{"formula": "clausthalite (PbSe)", "xc": "r2SCAN", "volume [Å³ per atom]": 29.5, "experiment": "volume 28.71 Å³/atom (diffraction)"}